Calculated properties

When AgGaS2 (I-42d) is measured, a = 5.755 Å.
Q: What does PBE0 give for chalcopyrite silver gallium sulfide (space group I-42d, no. 122)?
A: The cell length a is 5.766 Å and the c-axis lattice parameter is 10.441 Å.

As measured, BaIrO3 (Pm-3m) has a = 4.101 Å (diffraction).
Q: What does r²SCAN0 give for BaIrO3 (space group Pm-3m)?
A: The cell length a is 4.001 Å.